Computed values

formula	space group	system	theory	remark	result	experimental value
TaPtCu4	F-43m	-	MS1	-	ΔH_f -0.21 eV per atom	-
SnCu3	P63/mmc	-1.5% biaxial strain in the (11-20) plane	PBEsol	without LO-TO splitting	highest phonon wavenumber at q = 0 (without LO–TO splitting) 241 cm-1	-
Bi2Ba2O2S3	C2/m	-	optB88-vdW	-	volume 25.7 Å³/atom	-
YSc2In3S6	C2/m	-	HSE06	-	calculated band-gap energy 1.05 eV	-
chalcopyrite ZnGeN2	-	+1% biaxial strain in the (001) plane	PET-OMat-S+D3(BJ) (machine-learned potential)	-	volume 11.5 Å³/atom	unstrained ZnGeN2 (Pna21): volume 11.40 Å³/atom (diffraction)
CsClF6	R-3	+1.6% biaxial strain in the (0001) plane	HSE06+BSE	-	exciton binding energy (lowest direct state) 3.052 eV; lowest dipole-allowed exciton energy 2.425 eV	-
V2ZrS4Se2	P-3m1	-	LDA	-	magnetic moment 0.13 Bohr magnetons per atom	-
ordered SrMo2Si0.5Ge1.5C	I4mm	-	r2SCAN+SOC	-	density of states N(E) averaged over approximately E_F ± 0.4 eV 0.441 states/eV per atom; mixing energy relative to SrMo2Si2C and SrMo2Ge2C in the P4/mmm structure -1.018 meV per atom	-
AgRhRu4	P-6m2	-	MS2	-	density of states N(E) averaged over approximately E_F ± 0.2 eV 1.027 states/eV per atom	-
InGaSe2	P3m1	+4.5% shear strain between [11-20] and [0001]	rVV10	without LO-TO splitting	highest phonon wavenumber at q = 0 (without LO–TO splitting) 249 cm-1	-
ordered Mg0.5Cd0.25Zn0.25Te0.5Se0.5	Pmm2	-	r2SCAN+D3(BJ)-ATM	-	hole eff. mass (directional harmonic avg.) 0.387 m_e; highest phonon frequency at q = 0 for the cell used in the calculation 279.8 cm-1; mixing energy relative to Mg2CdZnTe4 and Mg2CdZnSe4 in the Pmm2 structure 20.55 meV per atom	-
MgCa5SSe5	Cm	-	WC	doubtful: it includes the strain energy of another functional's geometry	ΔH_f -1.93 eV per atom	-
ZnIn2Zr3	P4/mmm	-	PET-OMat-S (machine-learned potential)	without LO-TO splitting	highest phonon wavenumber at q = 0 (without LO–TO splitting) 184 cm-1	-
ordered Ga0.4Al0.6P0.6As0.4	R3m	-	BLYP	-	calculated band-gap energy 1.32 eV	-
Mn2YGe2	I4/mmm	-	PET-OMat-S (machine-learned potential)	-	minimum optical phonon frequency ω_min at the Γ point (imaginary modes negative) 134.0 cm-1	-
BaLa2InN	P4/mmm	-	HSE06	-	K_0 55 GPa	-
Cd5ZnMgTe7	Cm	at 1 GPa	MS1	-	calculated band-gap energy 1.25 eV	-
AlSc2BiN4	Pmmm	-	PBEsol	-	G_Hill 105.9 GPa; VRH Young's modulus 266.6 GPa; Poisson's ratio (Voigt–Reuss–Hill average) 0.259; polycrystalline longitudinal sound velocity 6.984 km/s; polycrystalline shear wave velocity 3.982 km/s; Debye temperature Θ_D from the average sound velocity 577.5 K	-
As3Se2	R-3m	-	PET-OMat-S (machine-learned potential)	without LO-TO splitting	highest phonon wavenumber at q = 0 (without LO–TO splitting) 250 cm-1	-
RhCsRb2F6	Fm-3m	-	BLYP	-	calculated band-gap energy 2.37 eV	-
Al3Au5CoZr3	Imm2	-	HSE06	-	ΔH_f -0.53 eV per atom	-
BiOsBa2O6	R-3	+1.5% uniaxial strain along [1-100], other dimensions held	rev-vdW-DF2	not the ground state	maximum site-projected spin moment 1.991 Bohr magnetons	-
Ga4NAs2P	P3m1	-	revTPSS	-	density of states N(E) averaged over approximately E_F ± 0.2 eV 0.069 states/eV per atom	-
GaSc5N6	Cm	-	HSE06	doubtful: it includes the strain energy of another functional's geometry	mixing energy relative to GaN and ScN in the F-43m structure 38.48 meV per atom	-
BeHg3TeS3	R3m	-	HSE06	-	calculated band-gap energy 1.21 eV	-
Rh5Ti3	P4/mmm	-	SevenNet-l3i5 (machine-learned potential)	doubtful: it relaxed to a cell whose proportions differ from the given one's by over 8%	minimum optical phonon frequency ω_min at the Γ point (imaginary modes negative) 57.02 cm-1	-
ZnNaK2F6	I4/m	-	HSE06	-	calculated band-gap energy 0.00 eV	-
SrBr2	P42/mnm	on the lattice of CaBr2	GLLB-SC	-	calculated E_g (direct) 8.410 eV	-
Al5GaN5As	R3	-	PBEsol	-	elastic stiffness c13 81.92 GPa; elastic stiffness c33 292.7 GPa; elastic stiffness c44 74.99 GPa; Poisson's ratio (Voigt–Reuss–Hill average) 0.269; empirically predicted hardness H_V 13.10 GPa; polycrystalline longitudinal sound velocity 8.319 km/s	-
InRhHf4	P4/mmm	-	PBEsol	-	elastic stiffness c33 133.5 GPa; elastic stiffness c44 82.79 GPa; Poisson's ratio (Voigt–Reuss–Hill average) 0.318; polycrystalline longitudinal sound velocity 3.901 km/s; polycrystalline shear wave velocity 2.017 km/s; Debye temperature Θ_D from the average sound velocity 248.0 K	-
Al2Ga2In3P7	I-4m2	-	LDA	-	hole eff. mass (directional harmonic avg.) 0.227 m_e	-
CaScSb	P4/nmm	-	WC	-	density of states N(E) averaged over approximately E_F ± 0.2 eV 1.125 states/eV per atom	-